Simulation summary

With GW (G0W0@PBE), we obtain for Br5 I1 Tl2 Zr1 (I4mm) a calculated direct band gap of 4.082 eV.
With vdW-DF3-opt1, we obtain for BaNi2P2 (I4/mmm) (+2.4% biaxial strain in the (001) plane) a volume of 18 Å^3/atom.
With optB88-vdW, we obtain for Hf1 N6 Nb2 Zr3 (P-6m2) a density of states N(E) averaged over approximately E<sub>F</sub> ± 0.4 eV of 0.358 states/eV per atom.
With r²SCAN, we obtain for GeCu2O4 (C2/c) (+2.4% uniaxial strain along [100], other dimensions held) (remark: without LO-TO splitting) a top zone-centre optical mode of 758 cm⁻¹.
Calculations on YTi2InC (P4/mmm) (on the lattice of ScTi2InC) with r²SCAN yield a ρλ along the c-axis of 15.66 10⁻¹⁶ Ω m².
Calculations on wurtz-stannite MgCu<sub>2</sub>SiSe<sub>4</sub> (uniaxial strain ε = -2.4% along [010]) with r²SCAN yield a first-shell Mg bond distance (max.) of 2.608 Å and a ⟨ε<sub>⊥</sub>⟩ of 0.738 %.
With r²SCAN, we obtain for tantalum phosphide (P-62m) a ΔH<sub>f</sub> of -0.4 eV atom⁻¹.
With r²SCAN, we obtain for Ca2InGaN2 (P4mm) (at 3 GPa) a volume change of -3.422 %.
Calculations on Cu3 S1 Se2 Ta1 Te1 (Cm) with HSE06 yield a calculated band gap E<sub>g</sub> of 2.2 eV.
With PET-OMAD-S (machine-learned potential), we obtain for magnesium sulfide (Pmmn) a volume of 24 Å^3/atom. Experimentally, MgS (Fm-3m) has a volume of 17.61 Å³/atom (diffraction).
Calculations on Cu2MoBr6 (R-3) (+1.2% biaxial strain in the (0001) plane) with r2SCAN+D3(BJ) yield an out-of-plane strain normal to (0001) of -0.547 %.
Calculations on ordered Al<sub>0.5</sub>Ga<sub>0.5</sub> (P-6m2) with PBEsol yield a volume of 17 Å^3/atom.
Calculations on ordered SnS<sub>1.5</sub>Se<sub>0.5</sub> (C2/m) with HSE06+D3(BJ) yield a ΔH<sub>f</sub> of -0.6 eV atom⁻¹.
Calculations on Ga1 In1 N6 Sc4 (P3m1) with LDA (remark: doubtful: it includes the strain energy of another functional's geometry) yield a ΔH<sub>f</sub> of -1.6 eV atom⁻¹.
Calculations on Y2Ir2In (Immm) with WC yield a density of states N(E) averaged over approximately E<sub>F</sub> ± 0.2 eV of 0.685 states/eV per atom.
Calculations on MgPb5SSe5 (P2/m) with PBEsol yield a lowest optical phonon frequency at Γ (imaginary shown as negative) of 35.48 cm⁻¹.